First-principles data

We ran r2SCAN on CsCaN3O6 [#146] and found that its heat of formation is -1.10 eV atom⁻¹. When K3Al2GaSb3H3 [#8] is calculated with LDA, the V/N is 24.2 Å^3/atom. When WC-type ZrSe [#187] is calculated with r2SCAN, the D(E) averaged from about 0.2 eV below to about 0.2 eV above E_F is 0.089 states/eV per atom, the Hill-averaged shear modulus G_H is 78.30 GPa, the Hill Young's modulus E_H is 194.6 GPa, the elastic stiffness c11 is 187.6 GPa, the elastic stiffness c12 is 79.12 GPa and the elastic stiffness c13 is 91.06 GPa. We ran r2SCAN on Pb2CdS2Se [#164] (pressurized to 1 GPa) and found that its lattice parameter along the a axis is 4.124 angstrom, its cell length c is 10.14 angstrom, its density is 7.450 g/cm^3, its avg. NN distance r_NN is 2.882 angstrom, its minimum first-shell coordination distance d_min of Cd is 2.779 angstrom and its largest Cd–ligand distance in the first coordination shell is 2.779 angstrom. We ran PBEsol on LaSn2Ge2 [#164] and found that its D(E) averaged from about 0.2 eV below to about 0.2 eV above E_F is 0.582 states/eV per atom, its ħω_p (directional average) is 4.927 eV, its unscreened plasma energy in the basal plane is 5.204 eV, its c-axis Drude plasma frequency is 4.320 eV, its ⟨ρλ⟩ (orientational average) is 13.54 10⁻¹⁶ Ω m² and its product of resistivity and electron mean free path in the ab plane is 11.90 10⁻¹⁶ Ω m². When Ta2V3 [#69] is calculated with MACE-MPA-0 (machine-learned potential), the V/N is 15.6 Å^3/atom. We ran PBEsol on BaMg [#227] and found that its D(E) averaged from about 0.2 eV below to about 0.2 eV above E_F is 0.314 states/eV per atom. We ran rVV10 on CuSi2 [#123] (remark: without LO-TO splitting) and found that its highest Γ-point phonon frequency is 229 cm-1. We ran AM05 on YAu4CuGa2 [P4/mmm] and found that its calculated E_g is 0.00 eV. When GeSi2 [I41/amd] (+0.8% biaxial strain in the (001) plane) is calculated with r2SCAN, the energy relative to the unstrained structure is 1.353 meV per atom and the mean in-plane stress (negative in compression) is 1.384 GPa. When SrCuAgGeS3Se [P1] (at 8 GPa) is calculated with PBEsol, the lattice parameter along the a axis is 5.752 angstrom, the b is 5.745 angstrom, the cell length c is 5.878 angstrom, the density is 5.616 g/cm^3, the avg. NN distance r_NN is 2.350 angstrom and the minimum first-shell coordination distance d_min of Cu is 2.218 angstrom. When Co2Al2Si [#164] (+2% [0001] uniaxial strain, lateral dimensions fixed) is calculated with HSE06, the D(E) averaged from about 0.2 eV below to about 0.2 eV above E_F is 0.423 states/eV per atom, the energy relative to the unstrained structure is 4.323 meV per atom and the uniaxial stress (tension positive) is 5.523 GPa. When Cu3InGa2Te6 [#8] is calculated with PET-OMAD-S (machine-learned potential), the transverse wave speed c_T in a polycrystalline solid is 1.781 km s⁻¹ and the Debye temperature (elastic) is 196.1 K. When CrNi3Zn2 [#123] is calculated with PBEsol, the V/N is 11.2 Å^3/atom. We ran SOGGA on trigonal BaSi2 [P-3m1] (-0.75% biaxial strain in the (10-10) plane) (remark: without LO-TO splitting) and found that its highest Γ-point phonon frequency is 439 cm-1. Measurements on BaSi2 (orthorhombic, Pnma) find a highest zone-centre phonon of 486 cm⁻¹ (film, Raman microscopy). When Sc3Sb [#223] is calculated with OFR2, the D(E) averaged from about 0.2 eV below to about 0.2 eV above E_F is 1.185 states/eV per atom.